Simulation summary

[PBEsol] β-GaAlO3(001) surface, slab thickness = 16.7 Å: computed lowest direct bandgap = 1.925 eV; vs expt.: GaAlO3 (alloy, R-3c): band gap = 6.45 eV (film, XPS energy-loss onset)
[PBEsol] FeCo2Pd3 (Cm): cell volume per atom = 13 Å3/atom
[r²SCAN] SiO2 (C2), neutral Si vacancy (site 2 of 3), 24-atom cell, O-rich growth conditions (remark: doubtful: it includes the strain energy of another functional's geometry): E_form = 7.6 eV
[PBE] Al (Fm-3m): DOS near EF (about ±0.4 eV) = 0.409 states/eV per atom
[PBE] B1 AlN, substitutional Pb impurity at the Al site, 1/27 substitution: substitution energy E_sub = 9.8 eV
[MACE-MPA-0 (machine-learned potential)] CaMnZn2 (P4/nmm) (remark: doubtful: it relaxed to a cell whose proportions differ from the given one's by over 8%): bulk modulus = 38 GPa
[PBEsol] Si5GeN8 (I-4): mean high-frequency relative permittivity = 4.880, polarization-averaged long-wavelength refractive index = 2.209, birefringence (ne − no) = 0.000
[HSE06] Ge5Si (P21), substitutional Mn impurity at the Si site, 1/4 substitution (remark: doubtful: the moment doesn't fit the electron count, so bands are partly filled on this k-mesh): computed energy of the lowest unoccupied state relative to the highest occupied state = 0.000 eV, net magnetic moment of the simulation cell (spin only) = 3.75 μB, largest local magnetic moment (spin contribution) = 3.941 μB
[r²SCAN] InAlP2 (P3m1), neutral In vacancy, 36 atoms/cell (remark: doubtful: the moment doesn't fit the electron count, so bands are partly filled on this k-mesh): net magnetic moment of the simulation cell (spin only) = 0.547 μB, largest local magnetic moment (spin contribution) = 0.151 μB
[PBE] monoclinic LaTaO4: computed maximum gap around the Fermi energy = 3.475 eV, computed energy of the lowest unoccupied state relative to the highest occupied state = 3.475 eV
[PBEsol] C54-TiSi2(001) surface, slab thickness = 8.5 Å: average nearest-neighbor distance = 2.502 Å, slab thickness d between the centres of the outermost atoms = 6.391 Å, shortest interatomic contact = 2.479 Å
[r²SCAN+D3(BJ)] W3MoSe6Te2 (Pm): crystallographic density Dx = 8.708 g/cm^3, average nearest-neighbor distance = 2.559 Å, cell length a = 5.807 Å, length of lattice vector b = 3.359 Å, lattice constant c = 13.46 Å, β (conventional cell) = 90.83 degrees